Calculated properties

[r²SCANh] B2 nickel monoaluminide (space group Pm-3m): second-order elastic constant C33 = 248 GPa, second-order elastic constant C44 = 132 GPa, second-order elastic constant C66 = 132 GPa [lab value: C44 = 116 GPa]
[rVV10] fluorite-type SrCl2 (space group Fm-3m): second-order elastic constant C33 = 74.2 GPa, second-order elastic constant C44 = 9.6 GPa, second-order elastic constant C66 = 9.6 GPa [lab value: C44 = 9.72 GPa (195 K, ultrasonic pulse echo)]